ordered Hg0.25Zn0.75S0.5Se0.5 (Amm2, orthorhombic), +1% biaxial strain in the (010) plane by MACE-MPA-0+D3(BJ) (machine-learned potential) -> E_strained − E_unstrained 1.523 meV/atom, average in-plane stress (tensile positive) 1.071 GPa
Si2CN4 (Aea2, orthorhombic) by DFT (PBEsol) -> unit-cell parameter a 5.508 Å, lattice parameter b 14.01 Å, cell parameter along the c axis 4.874 Å, D_calc 2.194 g cm⁻³, avg. NN distance r_NN 1.498 Å, minimum distance from Si to its nearest neighbors 1.699 Å; vs experiment: a = 5.44, b = 13.58, c = 4.81 Å (powder, diffraction, on the paper's own axes)
SrAl2ZrO6 (R32, rhombohedral), at 12 GPa by DFT (PBEsol) -> theoretical direct gap E_g,dir 3.640 eV
ZrCoAs (F-43m) by PET-OMat-S (machine-learned potential) (remark: without LO-TO splitting) -> highest Γ-point phonon frequency 246 cm^-1
ordered PbMgS1.75Se0.25 (Cm, monoclinic) by DFT (PBEsol) -> average Mg-site bond length (4 nearest neighbors) 2.475 Å
Ni by DFT-LDA -> density of states within about 0.2 eV of the Fermi energy 1.619 states/eV per atom, average Fermi velocity 2.942 10⁵ m/s, spin polarization P close to the Fermi level -79.15 %, arithmetic mean of the Voigt and Reuss shear moduli 115.3 GPa, Young's modulus (Voigt–Reuss–Hill average) 301.5 GPa, second-order elastic constant C11 357.6 GPa; vs experiment: shear modulus = 75.8 GPa (polycrystal, 293 K, soft), Young's modulus = 207 GPa (fcc, average), C11 = 251 GPa (298 K)
rhombohedral BiFeO3 (R3c, rhombohedral), at 10 GPa by SevenNet-l3i5 (machine-learned potential) -> frequency of the lowest Γ-point optical mode (negative values denote imaginary frequencies) 105.9 cm^-1
PbTiN2 (R-3m, rhombohedral), at 4 GPa by DFT-LDA -> average volume per atom 12.1 Å³/atom
TiHf2VO8 (Pmmm, orthorhombic) by PET-OMat-S (machine-learned potential) -> bulk modulus B 216 GPa
HfTiBN (R3m, rhombohedral) by LAK -> density of states within about 0.2 eV of the Fermi energy 0.210 states/eV per atom, average Fermi velocity 4.676 10⁵ m/s
KTiOTe (Pmm2, orthorhombic), +2% biaxial strain in the (010) plane by DFT (PBEsol) -> density of states within about 0.2 eV of the Fermi energy 0.578 states/eV per atom, average Fermi velocity 1.734 10⁵ m/s, spin polarization P close to the Fermi level 85.07 %, largest local magnetic moment (spin contribution) 0.767 μB
SiSn (Pm-3m) by r2SCAN meta-GGA -> density of states within about 0.2 eV of the Fermi energy 0.501 states/eV per atom, average Fermi velocity 15.31 10⁵ m/s, relative total energy (R-3m phase taken as zero) 414.5 meV/atom
Ca2H3PO6 (P-62m, hexagonal), +3.6% uniaxial strain along [0001] by PBE0@PBE -> theoretical energy band gap 4.21 eV
Al3P2As (P3m1, trigonal), +1.5% biaxial strain in the (10-10) plane by GW (G0W0 from LDA) -> theoretical direct gap E_g,dir 2.707 eV
LiCu3Al4O8 (C2), -1.5% biaxial strain in the (010) plane by DFT (PBEsol) (remark: doubtful) -> hole effective mass m_h* harmonically averaged over directions 5.812 m_e
ordered Si0.5Ge0.5 (P3m1, trigonal), -1.5% uniaxial strain along [1-100], other dimensions held by PET-OMAD-S (machine-learned potential) -> frequency of the lowest Γ-point optical mode (negative values denote imaginary frequencies) 58.62 cm^-1
GaSbSe2Te, sheet by DFT-LDA (remark: doubtful: the gap is so narrow that the bands may be crossed or inverted) -> theoretical direct gap E_g,dir 0.936 eV
ordered W0.5Mo0.5S1.5Se0.5 (P3m1, trigonal) by DFT-LDA -> theoretical energy band gap 0.68 eV
Se (P3_121, trigonal) by DFT-LDA -> average volume per atom 23.1 Å³/atom; vs experiment: volume = 27.26 Å³/atom (diffraction)
Na3LiZn2S4 (Imm2) by SevenNet-0 (machine-learned potential) -> average volume per atom 20.1 Å³/atom
InGaS3 (R3c, rhombohedral) by HSE06@PBE (remark: doubtful: the step to a band edge, which was taken from another method's bands, may not hold here) -> theoretical energy band gap 0.94 eV; vs experiment: InGaS3 (P61): band gap = 2.73 eV (imaging spectroscopic ellipsometry)
NbZrN2 (P-6m2) by DFT (PBE) -> density of states within about 0.2 eV of the Fermi energy 0.394 states/eV per atom
CuAu-ordered In0.5Ga0.5Sb (P-4m2, tetragonal), -2.4% uniaxial strain along [100] by DFT (PBE) -> E_strained − E_unstrained 3.689 meV/atom, longitudinal stress in uniaxial tension (+) or compression (−) -1.527 GPa
GeTi3O8 (Pmmm, orthorhombic), on the lattice of HfTi3O8 by DFT (PBEsol) -> theoretical energy band gap 1.13 eV
vacancy-ordered double perovskite Cs2SnCl6, +0.75% biaxial strain in the (001) plane by AM05 -> average volume per atom 34.1 Å³/atom; vs experiment: unstrained Cs2SnCl6 (Fm-3m): volume = 30.97 Å³/atom (diffraction)
ordered Sc0.6Ga0.4N (C2/m, monoclinic) by DFT (PBEsol) -> minimum distance from Ga to its nearest neighbors 2.066 Å, longest center-to-vertex distance in the Ga coordination polyhedron 2.229 Å
Al2SnO5 (Pnma) by rigid-ion Morse (force field) (remark: without LO-TO splitting) -> highest Γ-point phonon frequency 940 cm^-1
RbAu3PI (P3m1, trigonal), +3% shear strain between [11-20] and [0001] by MACE-MPA-0 (machine-learned potential) -> E_strained − E_unstrained 0.259 meV/atom, τ 0.078 GPa
WSTe (P6_3mc, hexagonal) by PBE+D3(BJ) -> formation energy from the elements -0.47 eV/atom
ordered InSe0.5S0.5 (P6_3mc, hexagonal) by DFT-LDA -> theoretical direct gap E_g,dir 0.507 eV
RuAl2 (I4/mmm, tetragonal), +0.5% biaxial strain in the (001) plane by optB88-vdW -> E_strained − E_unstrained 0.685 meV/atom, average in-plane stress (tensile positive) 1.488 GPa
HfMoTi2O8 (Cmm2, orthorhombic) by SCAN -> largest local magnetic moment (spin contribution) 1.463 μB